Calculated properties

Formula & Symmetry & System & Theory & Remark & Result & observed \\
\hline
Zn3Si2GeP6 & C2 & - & HSE06 & - & density 3.648 g/cm3; avg. NN distance r$_{NN}$ 2.301 Å; lattice parameter along the a axis 12.22 Å; b lattice parameter 5.306 Å; c 7.646 Å; angle β between the conventional lattice vectors a and c 110.3 deg & - \\
Sn$_2$MgO$_3$ (tin magnesium oxide) & Pmn2$_1$ & - & PBEsol & - & formation energy from the elements -1.61 eV per atom & - \\
CdHg$_4$ZnS$_6$ (cadmium mercury zinc sulfide) & Cm & (010)-oriented surface, 12.2 Å film & HSE06 & - & theoretical E$_{gap}$ 1.65 eV & - \\
Nb$_4$Mn$_4$Ni$_4$Al$_3$Ga & P$\bar{4}$3m & - & LDA & - & average DOS within approximately ±0.4 eV of the Fermi level 0.828 states/eV per atom; formation energy referenced to the F$\bar{4}$3m phases of NbMnNiAl and NbMnNiGa -0.053 meV per atom & - \\
Ag$_4$Hg$_2$SiGeSe$_4$Te$_4$ & C2 & - & LDA & doubtful: it includes the strain energy of another functional's geometry & formation energy referenced to the C2 phases of Ag$_2$HgGeSe$_2$Te$_2$ and Ag$_2$HgSiSe$_2$Te$_2$ 1.036 meV per atom & - \\
Y$_4$CuSeS$_2$ & P2/m & Sc-on-Y substitution (ScY) (next to 2 Cu, 3 S and 1 Se), 1 in 16 & PET-OMat-S (machine-learned potential) & - & energy of substitution 0.39 eV & - \\
Pb$_4$SnSSe$_4$ & I4/m & (100)-oriented surface, 9.5 Å film & PBEsol & - & surface energy γ 0.35 J/m^2 & - \\
LaSeO$_3$F & P2$_1$/m & (001)-oriented surface, 20.1 Å film & PBEsol & - & theoretical minimum vertical band gap 4.008 eV & - \\
intermetallic MnFe$_2$Ni$_2$ & P4/mmm & (110)-oriented surface, 5.2 Å film & r2SCAN & - & net magnetization 2.34 μ_B/atom & - \\
intermetallic Sc$_3$Pd$_2$ & R$\bar{3}$ & neutral vacant Sc site (VSc) (5-fold site), 30-atom cell, Sc-rich & PBEsol & - & defect formation energy 2.37 eV & - \\
half-Heusler ZrIrAs & F$\bar{4}$3m & (110)-oriented surface, 8.6 Å film & HSE06 & doubtful: it includes the strain energy of another functional's geometry & surface energy γ 1.86 J/m^2 & - \\
intermetallic Ag$_5$CuAu$_2$ & Pmm2 & - & r2SCAN & - & formation energy from the elements -0.01 eV per atom & - \\
Sn$_3$Ge$_2$SiC$_2$ & Pm & - & r2SCAN & - & formation energy from the elements 0.68 eV per atom & - \\
Cd$_4$Zn$_2$SeTe$_5$ & P1 & Ag-on-Cd substitution (AgCd) (site 3 of 4), 1 in 8 & LDA & - & theoretical largest gap near E$_F$ 0.239 eV; theoretical E$_{LUMO}$ − E$_{HOMO}$ 0.000 eV & - \\
K$_2$MgGeSe$_4$ & I$\bar{4}$2m & (100)-oriented surface, 11.9 Å film & PBEsol & - & surface energy γ 0.24 J/m^2 & - \\
thallium(I) arsenate & P6$_3$ & - & HSE06 & - & density 6.580 g/cm3; avg. NN distance r$_{NN}$ 2.003 Å; lattice parameter along the a axis 9.113 Å; c 5.278 Å; mean separation ⟨d⟩ between arsenic and its 4 closest neighbors 1.701 Å & a = 8.526, c = 5.238 Å (single crystal, 298 K, single-crystal X-ray diffraction) \\